Computed values

| Formula | Space group | Case | Functional | Result | expt. |
|---|---|---|---|---|---|
| GdBi$_{2}$O$_{4}$I | P4/mmm, #123 | - | PBEsol | a 3.918 Å; c-axis length 9.508 Å; ρ 8.718 g cm⁻³; mean distance to the closest neighbouring atom 2.430 Å; mean interatomic distance between iodine and its 20 nearest neighbouring atoms 3.772 Å | a = 3.926, c = 9.578 Å (powder, diffraction) |
| CsCl | - | (001) film, about 11 Å thick | PBE | a 4.993 Å; mean distance to the closest neighbouring atom 3.508 Å; thickness t measured between outermost atomic centres 7.020 Å | - |